ScCo₂As₂ in P4/nmm / r2SCAN / average volume per atom 14.6 Å³/atom
Ba₂LaReO₆ in Fm3̄m / r2SCAN / average volume per atom 16.0 Å³/atom
Na3AcS3 in R-3 / r2SCAN+rVV10 / average volume per atom 26.8 Å³/atom
RbBa2P5O15 in Pc / r2SCAN / average volume per atom 15.2 Å³/atom [observed: volume 14.94 Å³/atom (173 K, diffraction)]